crystal & space group & functional & remark & highest-frequency Γ mode without LO–TO splitting [1/cm] & measured \\
\hline
hexagonal tungsten disulfide (WS2) & P63/mmc & PBE+D3(BJ) & without LO-TO splitting & 440 & highest zone-centre phonon = 438.3 cm⁻¹ (powder, 300 K, infrared reflectance) \\